In1 Ti3 [Pm-3n] was studied in LDA, where its atomic volume equals 16.7 Å3/atom. HfZrPdZn [P4mm] was studied in PET-OMat-S (machine-learned potential), where its shear modulus (VRH average) equals 33.71 GPa, its modulus of elasticity (Hill average) equals 92.07 GPa, its C11 equals 144.5 GPa, its C12 equals 104.2 GPa, its C13 equals 100.6 GPa and its C33 equals 131.3 GPa. Within PET-OMat-S (machine-learned potential), Ga1 Pt2 Ti3 [P4/mmm] is found to have an atomic volume of 15.6 Å3/atom. Within vdW-DF-cx, Mn3 Sn1 [Fm-3m] (remark: not the ground state) is found to have a density of states N(E) averaged over approximately E_F ± 0.2 eV of 1.382 states/eV per atom, a mean Fermi speed of 2.283 10⁵ m/s, a spin polarization ratio near the Fermi energy of -52.58 % and a maximum local spin moment of 3.106 Bohr magnetons. In the lab, Mn3 Sn1 (P63/mmc) shows an ordered moment of 3 μB (for Mn, by neutron diffraction). Within HSE06, Cl2 Fr2 I3 Nb1 Se1 [Cm] (remark: doubtful: it includes the strain energy of another functional's geometry) is found to have a ΔH_mix relative to Fr2NbSeCl5 (I4mm) and Fr2NbSeI5 (I4mm) of 14.60 meV/atom. Within PBEsol, MgGa2PbN4 [I-42m] (remark: without LO-TO splitting) is found to have a highest phonon wavenumber at q = 0 (without LO–TO splitting) of 596 1/cm. Within PET-OMat-S (machine-learned potential), zinc indium selenide (ZnIn2Se4) [P-42m] (-1% biaxial strain in the (001) plane) (remark: without LO-TO splitting) is found to have a highest phonon wavenumber at q = 0 (without LO–TO splitting) of 205 1/cm. Ca3 Ge1 O8 Sr3 [C2/m] (+3% biaxial strain in the (001) plane) was studied in HSE06, where its calculated minimum direct band gap equals 3.596 eV. Al2 Cu4 Zn1 Zr1 [P4/mmm] was studied in PBEsol, where its wavenumber of the lowest-lying optical phonon at the Brillouin zone centre (negative if imaginary) equals 61.86 1/cm. Cd2Pb3S2Te3 [R3m] was studied in LDA, where its ΔH_f equals -0.29 eV/atom. Within PBEsol, ordered Rb2Se0.5Te0.5 [P4/mmm] is found to have a static dielectric constant of 6.1. Within r2SCAN+D3(BJ), famatinite-type In0.25Ga0.75N (remark: without LO-TO splitting) is found to have a highest phonon wavenumber at q = 0 (without LO–TO splitting) of 671 1/cm.